Calculated properties

formula; symmetry; system; measured; method; remark; result
Bi5 I1 Sr8; I-4; -; -; r²SCAN+rVV10; -; K0 31 GPa
Al1 Cu1 S1 Te1; I2_12_12_1; -; -; r²SCAN+rVV10, without spin-orbit coupling, averaged at 300 K, over all directions; -; average hole effective mass 0.84 mₑ
Rb1 Zn11; I4_1/amd; -; -; r2SCAN; -; formation energy -0.03 eV atom⁻¹
N40 O1 Ti32; I4/m; treated as non-magnetic; -; r2SCAN; -; formation energy -1.71 eV atom⁻¹
Bi2 O1 Sr4; I4mm; Cl(i) center; -; r²SCAN+rVV10, against HSE06's band edges; -; "donor depth below Ec 1.09 eV; acceptor level position above Ev 0.34 eV; min(ET − EV, EC − ET) for the deepest defect level 0.34 eV"
Cu2ZnS3; P63/mmc; no spin; -; r2SCAN; -; volume 17.6 Å^3/atom
Be1 Ta1(010) surface; Cmcm; -; -; PBEsol; -; workfunction 3.71 eV
Heusler Cu2TiIn; Fm-3m; -; -; r2SCAN; -; "theoretical density 8.08 g cm⁻³; E_hull (compound itself excluded from the hull) 3 meV atom⁻¹; cohesion energy 3.88 eV atom⁻¹; total DOS at the Fermi energy 0.45 per eV per atom"
Ta2GeC; P63/mmc; (10-10) surface, slab: large; -; RPBE; -; DFT-RPBE adsorption energy E_ads of O -0.927 eV
N1 Ni2; P4/mmm; -; -; r2SCAN; with most of the surface rearranged; "elongation of the Wulff polyhedron 1.66; equilibrium morphology flatness 1; percentage area of the main crystallographic form in the equilibrium habit 53 %; mean surface energy of the equilibrium morphology 1.37 J/m²; formation energy ΔEf for a 5 nm crystallite 0.197 eV atom⁻¹; equilibrium crystal shape (ECS) sphericity Ψ 0.89"
Ca1 Fe2 O12 Si4; C2; -; -; r²SCAN+U; -; magnetic moment per atom 0.00 μB per atom
Bi1 O3 Sc1; R3c; -; -; G₀W₀@r²SCAN (with r²SCAN's spin-orbit coupling added); -; "calculated direct QP gap (G₀W₀+SOC) 4.35 eV; calculated G0W0+SOC direct–fundamental gap difference 0.11 eV"
Cu1 Mg1 P1; Pnma; -; -; r²SCAN+rVV10; -; magnetic moment per atom 0.00 μB per atom
η2-CuAl(010) surface; C2/m; -; -; r2SCAN; -; workfunction 4.74 eV
Au1 Ba4 O16 Sn11; P1; -; -; r2SCAN; -; magnetic moment per atom 0.00 μB per atom
Cs1 Ga5 Hg4 Se12(1-11) surface; P1; -; -; r²SCAN+rVV10; -; surface energy γ 0.43 J/m²
Al1 Fe8 Sc3; P3m1; elements: metals; -; r2SCAN; -; E_form of the lowest-energy stoichiometric antisite pair 0.57 eV
Hf3 Sb1; I-4; -; -; r2SCAN; -; contribution of {001} to the surface area of the equilibrium crystal shape (ECS) 6.1 %
Ta3C2; R-3m; (01-15) surface; -; r2SCAN; -; surface energy γ 2.21 J/m²
TaMn2 Laves phase; -; -; volume 13.26 Å³/atom (diffraction); PBEsol; -; volume 12.7 Å^3/atom
Hf1 N40 Si29; Pm; -; -; r2SCAN; -; magnetic moment per atom 0.00 μB per atom
Ca2 O7 V2; P-1; -; band gap 2.67 eV (powder, UV-visible absorption edge); DD-r²SCANH; -; calculated bandgap energy 5.74 eV
Y3Au3Sb4; I-43d; -; density 9.35 g/cm³ (directly measured density); r2SCAN; -; "theoretical density 9.18 g cm⁻³; E_hull (compound itself excluded from the hull) -44 meV atom⁻¹; cohesion energy 4.21 eV atom⁻¹"
monoclinic LaTaO4; -; -; volume 13.58 Å³/atom (diffraction); HSE06; -; volume 13.6 Å^3/atom
Ca1 Mg1 Tl1(100) surface; Pnma; -; -; r²SCAN+rVV10; -; surface energy γ 0.88 J/m²
Ga2 O9 Y4; P2_1/c; -; -; PBEsol, at the ground state's structure; -; estimated energy separation from the Ce³⁺ 5d state to the conduction band minimum -0.09 eV
Ca4 Ga3 Ni1; Pmm2; -; -; r²SCAN+rVV10; -; K0 41 GPa
Cu6 S8 Se4 Sn3 Zn3; Cm; P(i) center; -; a hydrogen-like model (on r²SCAN's band mass); a hydrogen-like estimate; "acceptor level position above Ev 0.05 eV; min(ET − EV, EC − ET) for the deepest defect level 0.05 eV"
C2 Fe1 Lu1; Amm2; -; -; r2SCAN; -; "surface energy of the most stable facet and termination 1.67 J/m²; Φ (lowest-energy face, lowest-energy termination) 3.56 eV"
CO2; Cmce; -; CO2 (solid, Pa-3): Young's modulus 13.12 GPa (80 K); r²SCAN+rVV10; -; "modulus of rigidity 6 GPa; Young's modulus E 15 GPa"
As1 Mn1 Se4; C2/m; -; -; r²SCAN+rVV10; -; E_form of the lowest-energy stoichiometric antisite pair 0.09 eV
α-Zr5Si4(211) surface; -; -; -; r2SCAN; -; surface energy γ 2.03 J/m²